Calculated properties

We ran DFT (PBEsol) on Al4N3F3 (C2) and found that its lattice parameter a is 9.382 Å, its length of lattice vector b is 4.597 Å, its unit-cell edge length c is 5.210 Å, its calculated density is 3.539 g/cm3, its average nearest-neighbor distance ⟨d$_{NN}$⟩ is 1.873 Å and its ∠(a, c) of the conventional cell is 120.2 °.

When orthorhombic LaTiO3 (Pnma) (+0.75% biaxial strain in the (001) plane) is calculated with DFT (PBEsol), the lattice parameter a is 5.622 Å, the length of lattice vector b is 7.893 Å, the unit-cell edge length c is 5.466 Å, the calculated density is 6.429 g/cm3, the average nearest-neighbor distance ⟨d$_{NN}$⟩ is 2.094 Å and the minimum distance from O to its nearest neighbors is 2.002 Å. Experimentally, LaTiO3 (orthorhombic perovskite, GdFeO3-type, Pnma) has a = 5.634, b = 5.616, c = 7.915 Å (293 K, Pbnm setting, high-resolution neutron powder diffraction, on the paper's own axes).

When Ruddlesden-Popper Ba2ZrO4 (I4/mmm) (-1.5% uniaxial strain along [110]) is calculated with DFT (PBE), the lattice parameter a is 4.203 Å, the unit-cell edge length c is 13.62 Å, the calculated density is 5.934 g/cm3, the average nearest-neighbor distance ⟨d$_{NN}$⟩ is 2.273 Å, the minimum distance from Zr to its nearest neighbors is 2.101 Å and the distance from zirconium to the furthest atom in its first coordination sphere is 2.135 Å. Experimentally, unstrained Ba2ZrO4 (I4/mmm) has a = 4.205, c = 13.587 Å (diffraction).

When BiTaO4 (Cmc21) (+0.75% uniaxial strain along [100]) is calculated with DFT (PBE), the lattice parameter a is 3.974 Å, the length of lattice vector b is 15.47 Å, the unit-cell edge length c is 5.681 Å, the calculated density is 8.633 g/cm3, the average nearest-neighbor distance ⟨d$_{NN}$⟩ is 2.040 Å and the minimum distance from O to its nearest neighbors is 1.895 Å. In experiments on unstrained BiTaO4 (phase not stated), the density is 9.149 g/cm³ (from XRD lattice parameters).

When InAl$_5$P$_6$ (Cm, no. 8) is calculated with DFT (PBE), the lattice parameter a is 20.46 Å, the length of lattice vector b is 3.935 Å, the unit-cell edge length c is 6.462 Å, the calculated density is 2.780 g/cm3, the average nearest-neighbor distance ⟨d$_{NN}$⟩ is 2.392 Å and the ∠(a, c) of the conventional cell is 90.04 °.

When Ho$_4$GdGa$_9$Al$_6$ (R$\bar{3}$m, no. 166) is calculated with PBE+U, the lattice parameter a is 6.122 Å and the unit-cell edge length c is 35.68 Å.

We ran DFT (r2SCAN) on Nb$_2$W$_3$ (I4/mmm, no. 139) and found that its lattice parameter a is 3.207 Å, its unit-cell edge length c is 16.17 Å, its calculated density is 14.72 g/cm3 and its average nearest-neighbor distance ⟨d$_{NN}$⟩ is 2.771 Å.

We ran DFT (PBEsol) on Sb$_2$S (Cmce, no. 64) (6 GPa) and found that its lattice parameter a is 3.662 Å, its length of lattice vector b is 13.43 Å, its unit-cell edge length c is 10.84 Å, its calculated density is 6.866 g/cm3, its average nearest-neighbor distance ⟨d$_{NN}$⟩ is 2.650 Å and its minimum distance from Sb to its nearest neighbors is 2.547 Å.

We ran DFT (PBE) on MgIn$_2$GeO$_6$ (P$\bar{6}$m2, no. 187) and found that its lattice parameter a is 3.467 Å, its unit-cell edge length c is 11.81 Å, its calculated density is 5.710 g/cm3 and its average nearest-neighbor distance ⟨d$_{NN}$⟩ is 1.983 Å.

We ran DFT (PBEsol) on beta-tin (1 GPa) and found that its lattice parameter a is 5.778 Å, its unit-cell edge length c is 3.153 Å, its calculated density is 7.491 g/cm3, its average nearest-neighbor distance ⟨d$_{NN}$⟩ is 2.995 Å, its minimum distance from Sn to its nearest neighbors is 2.995 Å and its distance from tin to the furthest atom in its first coordination sphere is 3.153 Å. Measurements on Sn (A5, I41/amd) at ambient pressure find a density of 7.3 g/cm³ (298 K). Measurements on Sn (β, I41/amd) at ambient pressure find a = 5.831, c = 3.182 Å.

When Rb6ClBr5 (C2/m) (+0.5% biaxial strain in the (100) plane) is calculated with DFT (r2SCAN), the lattice parameter a is 11.57 Å, the length of lattice vector b is 8.238 Å, the unit-cell edge length c is 9.200 Å, the calculated density is 3.785 g/cm3, the average nearest-neighbor distance ⟨d$_{NN}$⟩ is 3.530 Å and the minimum distance from Rb to its nearest neighbors is 3.514 Å.

We ran DFT (PBEsol) on Ba$_2$SrTi$_3$O$_9$ (Cmmm, no. 65) and found that its lattice parameter a is 5.591 Å, its length of lattice vector b is 16.75 Å, its unit-cell edge length c is 3.949 Å, its calculated density is 5.835 g/cm3, its average nearest-neighbor distance ⟨d$_{NN}$⟩ is 2.131 Å and its minimum distance from O to its nearest neighbors is 1.961 Å.

We ran DFT (PBE) on Zr$_2$InS$_3$ (P$\bar{3}$m1, no. 164) and found that its lattice parameter a is 3.675 Å, its unit-cell edge length c is 11.34 Å, its calculated density is 4.927 g/cm3, its average nearest-neighbor distance ⟨d$_{NN}$⟩ is 2.726 Å, its minimum distance from In to its nearest neighbors is 3.433 Å and its distance from indium to the furthest atom in its first coordination sphere is 3.675 Å.

We ran DFT (PBEsol) on InGa3Al2P6 (P-4m2) and found that its lattice parameter a is 3.903 Å, its unit-cell edge length c is 16.58 Å, its calculated density is 3.707 g/cm3, its average nearest-neighbor distance ⟨d$_{NN}$⟩ is 2.379 Å, its minimum distance from Al to its nearest neighbors is 2.371 Å and its distance from aluminum to the furthest atom in its first coordination sphere is 2.372 Å.

When Co$_3$Sn$_3$Si (Cm, no. 8) (+1% (001) biaxial strain) is calculated with DFT (r2SCAN), the lattice parameter a is 12.30 Å, the length of lattice vector b is 3.836 Å, the unit-cell edge length c is 5.311 Å, the calculated density is 7.956 g/cm3, the average nearest-neighbor distance ⟨d$_{NN}$⟩ is 2.408 Å and the minimum distance from Co to its nearest neighbors is 2.268 Å.

We ran DFT (PBEsol) on YScGaN$_3$ (Cm, no. 8) (+4.5% (001) biaxial strain) and found that its lattice parameter a is 14.82 Å, its length of lattice vector b is 3.370 Å, its unit-cell edge length c is 6.275 Å, its calculated density is 5.420 g/cm3, its average nearest-neighbor distance ⟨d$_{NN}$⟩ is 2.168 Å and its minimum distance from N to its nearest neighbors is 1.959 Å.

We ran DFT (PBE) on ordered Mg$_{0.5}$Zn$_{0.5}$O (R$\bar{3}$m, no. 166) (+2.25% (0001) biaxial strain) and found that its lattice parameter a is 3.106 Å, its unit-cell edge length c is 29.34 Å, its calculated density is 4.946 g/cm3, its average nearest-neighbor distance ⟨d$_{NN}$⟩ is 2.161 Å, its minimum distance from Zn to its nearest neighbors is 2.180 Å and its distance from zinc to the furthest atom in its first coordination sphere is 2.191 Å.

We ran DFT (r2SCAN) on TiVW$_2$N$_2$ (C222$_1$, no. 20) and found that its lattice parameter a is 5.966 Å, its length of lattice vector b is 7.770 Å, its unit-cell edge length c is 5.966 Å, its calculated density is 11.88 g/cm3, its average nearest-neighbor distance ⟨d$_{NN}$⟩ is 2.075 Å and its minimum distance from W to its nearest neighbors is 2.089 Å.

We ran PBE+D3(BJ) on 1T-vanadium ditelluride (P$\bar{3}$m1, no. 164) (+2% strain applied along the [0001] axis) and found that its lattice parameter a is 3.555 Å, its unit-cell edge length c is 6.457 Å, its calculated density is 7.192 g/cm3, its average nearest-neighbor distance ⟨d$_{NN}$⟩ is 2.676 Å, its minimum distance from Te to its nearest neighbors is 2.676 Å and its distance from tellurium to the furthest atom in its first coordination sphere is 2.676 Å. Experiment gives unstrained VTe2 (CdI2 type, P-3m1) a = 3.689, c = 6.405 Å.

When TaW (Cmmm, no. 65) (+3% strain applied along the [010] axis) is calculated with DFT (PBE), the lattice parameter a is 3.210 Å, the length of lattice vector b is 4.761 Å, the unit-cell edge length c is 4.511 Å, the calculated density is 17.57 g/cm3, the average nearest-neighbor distance ⟨d$_{NN}$⟩ is 2.768 Å and the minimum distance from W to its nearest neighbors is 2.768 Å.

We ran DFT (PBEsol) on BaPO3 (P21/c) and found that its lattice parameter a is 6.179 Å, its length of lattice vector b is 6.790 Å, its unit-cell edge length c is 9.956 Å, its calculated density is 4.106 g/cm3, its average nearest-neighbor distance ⟨d$_{NN}$⟩ is 1.774 Å and its ∠(a, c) of the conventional cell is 123.1 °.

We ran DFT (PBE) on Tb$_2$MnSb$_2$ (Cmcm, no. 63) and found that its lattice parameter a is 4.616 Å, its length of lattice vector b is 8.067 Å and its unit-cell edge length c is 13.58 Å.

We ran PBE+U on BaCoF4 (Cmc21) and found that its lattice parameter a is 4.197 Å, its length of lattice vector b is 14.87 Å and its unit-cell edge length c is 5.982 Å. Measurements on it find a = 4.217, b = 14.657, c = 5.866 Å (296 K, diffraction, on the paper's own axes).

When Rh2S3 (R-3c) is calculated with DFT (PBE), the lattice parameter a is 6.002 Å, the unit-cell edge length c is 15.87 Å, the calculated density is 6.077 g/cm3, the average nearest-neighbor distance ⟨d$_{NN}$⟩ is 2.359 Å, the minimum distance from S to its nearest neighbors is 2.359 Å and the distance from sulfur to the furthest atom in its first coordination sphere is 2.399 Å. Experiment gives Rh2S3 (Pbcn) a density of 6.4 g/cm³ (298 K).

When TiNbMo4 (P2/m) (at 1.5 GPa) is calculated with DFT (r2SCAN), the lattice parameter a is 2.794 Å, the length of lattice vector b is 4.445 Å, the unit-cell edge length c is 7.691 Å, the calculated density is 9.119 g/cm3, the average nearest-neighbor distance ⟨d$_{NN}$⟩ is 2.702 Å and the minimum distance from Ti to its nearest neighbors is 2.717 Å.

We ran PBE+U on LiMnBO3 (P-6) and found that its lattice parameter a is 8.250 Å and its unit-cell edge length c is 3.190 Å. In the lab, LiMnBO3 (P-6) shows a = 8.172, c = 3.147 Å (diffraction).

When In$_4$TeSe$_2$S (Fmm2, no. 42) (-3% (001) biaxial strain) is calculated with DFT-LDA, the lattice parameter a is 6.467 Å, the length of lattice vector b is 10.86 Å, the unit-cell edge length c is 11.44 Å, the calculated density is 6.423 g/cm3, the average nearest-neighbor distance ⟨d$_{NN}$⟩ is 2.731 Å and the minimum distance from Te to its nearest neighbors is 2.784 Å.

When In$_2$BiF (P4/nmm, no. 129) (-0.8% (001) biaxial strain) is calculated with PBE+D3(BJ), the lattice parameter a is 4.040 Å, the calculated density is 7.543 g/cm3, the average nearest-neighbor distance ⟨d$_{NN}$⟩ is 2.797 Å, the minimum distance from F to its nearest neighbors is 2.468 Å and the distance from fluorine to the furthest atom in its first coordination sphere is 2.468 Å.

We ran DFT (PBEsol) on TaNbCN (P3m1) (-0.75% uniaxial strain along [0001]) and found that its lattice parameter a is 3.244 Å, its unit-cell edge length c is 5.832 Å, its calculated density is 9.370 g/cm3, its average nearest-neighbor distance ⟨d$_{NN}$⟩ is 2.024 Å, its minimum distance from C to its nearest neighbors is 2.020 Å and its distance from carbon to the furthest atom in its first coordination sphere is 2.077 Å.

We ran r²SCAN+rVV10 on TiTaS2Te2 (P-6m2) (at 1 GPa) and found that its lattice parameter a is 3.446 Å, its unit-cell edge length c is 13.12 Å, its calculated density is 6.750 g/cm3, its average nearest-neighbor distance ⟨d$_{NN}$⟩ is 2.621 Å and its average distance from the Ta site to its 6 nearest neighbors is 2.500 Å.

We ran DFT (r2SCAN) on PbHgSTe (Pmm2) and found that its lattice parameter a is 4.487 Å, its length of lattice vector b is 5.758 Å, its unit-cell edge length c is 4.710 Å, its calculated density is 7.745 g/cm3 and its average nearest-neighbor distance ⟨d$_{NN}$⟩ is 2.773 Å.

We ran DFT (PBEsol) on In$_2$CoNiBi$_2$ (R3m, no. 160) and found that its lattice parameter a is 4.430 Å, its unit-cell edge length c is 22.23 Å, its calculated density is 10.09 g/cm3, its average nearest-neighbor distance ⟨d$_{NN}$⟩ is 2.667 Å, its minimum distance from Ni to its nearest neighbors is 2.658 Å and its distance from nickel to the furthest atom in its first coordination sphere is 2.932 Å.